Simulation summary

formula & symmetry & functional & V/N [Å3/atom] & measured \\
\hline
Mn3P & I4/mmm & r²SCAN & 11.9 & Mn3P (I-4): volume = 12.13 Å³/atom (diffraction) \\